Computed values

Rh2O3(II)-type Ga2O3
functional: r²SCAN-L
volume: 9.5 Å³/atom
experimental value: Ga2O3 (C2/m): volume = 10.44 Å³/atom (273 K, diffraction)

Sr2Mg2Pt2Si3Ge (C2)
functional: HSE06
lowest optical phonon at the zone centre (negative if imaginary): 70.08 cm⁻¹

BaCuO2SeSr (#139), (001) in-plane biaxial strain of +1.5%
functional: PET-MAD-S 1.6 (machine-learned potential)
volume: 19.3 Å³/atom

HgZn4SeTe4 (Cm), +1.5% biaxial strain in the (001) plane, other dimensions held
functional: r²SCAN
calculated smallest direct gap: 0.854 eV